Calculated properties

1. Ni2GeSi (Pmn21): GGA-PBE longest Ge bond length in the first coordination shell 2.781 Å
2. Al3As2Sb (P3m1), -0.75% [0001] uniaxial strain: HSE06@PBE theoretical E_g^dir 1.423 eV
3. K3Cl2Br (P-3m1), +1% biaxial strain in the (0001) plane: GGA-PBE (remark: without LO-TO splitting) highest-frequency Γ mode without LO–TO splitting 121 cm⁻¹
4. Zn2CdMg3O6 (Cm), +2% biaxial strain parallel to (001): GGA-PBEsol atomic volume 12.8 Å^3/atom
5. zincblende BN, +2% biaxial strain parallel to (001): MACE-MPA-0 (machine-learned potential) strain-induced change in total energy 11.99 meV/atom, mean in-plane stress σ_∥ (positive = tensile) 16.05 GPa
6. Cd2AsI (P-6m2): MACE-MPA-0 (machine-learned potential) lowest optical phonon frequency at Γ (imaginary shown as negative) 21.20 cm⁻¹
7. Nb2AsP (Imm2), -1% biaxial strain parallel to (001): RPBE theoretical band-gap energy 0.00 eV
8. AlInSb2 (P3m1), -1.5% biaxial strain parallel to (0001): GGA-PBEsol electron effective mass m* 0.04 mₑ
9. Na2Te (Fm-3m): MS2 harmonic mean of the directional hole effective masses 0.737 mₑ
10. 1T-PtSe2 (P-3m1), +2% biaxial strain parallel to (0001): LDA lowest optical phonon frequency at Γ (imaginary shown as negative) 163.6 cm⁻¹
11. Zr2CN (P4/mmm), +3% [001] uniaxial strain: LDA atomic volume 12.3 Å^3/atom
12. L21 SnMgNi2: SevenNet-l3i5 (machine-learned potential) formation energy per atom -0.29 eV/atom
13. Ga4Se3S (P3m1): PBEsol+D3(BJ) formation energy per atom -0.61 eV/atom
14. Sc6BN7 (C2/m): GGA-PBEsol atomic volume 10.5 Å^3/atom
15. SnHfS4, nanosheet, at the lattice parameters of TiSnS4: HSE06 E_vac − E_CBM 6.03 eV
16. Ge2ScSb3Te4Se4 (Cm): GGA-PBEsol atomic volume 27.9 Å^3/atom
17. B2 ScMg (Pm-3m), +1% [110] uniaxial strain: r²SCAN ρ 2.457 g/cm3, mean nearest-neighbour (NN) spacing 3.115 Å, shortest Sc–neighbor distance in the first coordination shell 3.115 Å, longest Sc bond length in the first coordination shell 3.128 Å, mean strain normal to the load axis -0.248 %
18. Rb5GdMo4O16 (P2/m): PBE+U formation energy per atom -2.41 eV/atom
19. Ga2InScO6 (R3): GGA-PBE static k value 17.7
20. Sn4SSeTe2 (Pm): rev-vdW-DF2 theoretical band-gap energy 0.00 eV
21. Ni3In2Bi2 (C2/m), -2.4% biaxial strain in the (010) plane: GGA-PBEsol longest Ni bond length in the first coordination shell 2.737 Å, strain component in the direction normal to (010) 2.421 %
22. ZnCdH2F2 (Cmmm): GLLB-SC theoretical band-gap energy 2.34 eV
23. CrHfN2 (P-6m2): r²SCAN (remark: doubtful) DOS within ~0.2 eV of E_F 0.315 states/eV per atom
24. GeBiSbTe4, nanosheet: GGA-PBEsol (remark: doubtful) E_vac − E_CBM 4.23 eV
25. Zr3HfS8 (I-42m), P = 0.5 GPa: PET-MAD-S 1.6 (machine-learned potential) atomic volume 21.0 Å^3/atom
26. NbTaC2 (P-6), -2.4% (0001) biaxial strain, out-of-plane dimension fixed: PET-MAD-S 1.6 (machine-learned potential) strain-induced change in total energy 28.69 meV/atom, mean in-plane stress σ_∥ (positive = tensile) -16.40 GPa
27. SrGa2H2 (P-3m1): GGA-PBEsol atomic volume 15.0 Å^3/atom; vs measured: volume 15.71 Å³/atom (diffraction)
28. VKRb2F6 (Fm-3m): HSE03 maximum local spin moment 1.882 μ_B
29. InN (F-43m), -4.5% biaxial strain parallel to (001): LDA theoretical band-gap energy 0.00 eV; vs measured: unstrained InN (zincblende, F-43m): band gap 0.61 eV (direct)
30. AlGa2ScO6 (Cm): GGA-PBE theoretical band-gap energy 3.01 eV
31. ZnBaOS (Cmcm), ε = -3% along [100], all other strain components zero: r²SCAN strain-induced change in total energy 7.969 meV/atom, uniaxial stress σ (positive in tension) -4.492 GPa
32. Nb2BaP2O11 (R-3m): PET-OMat-S+D3(BJ) (machine-learned potential) elastic modulus C44 48.88 GPa, Hill-averaged Poisson ratio 0.244, longitudinal wave velocity of the polycrystalline aggregate 6.133 km/s, polycrystalline shear wave velocity 3.570 km/s, Debye temperature derived from elastic moduli 478.0 K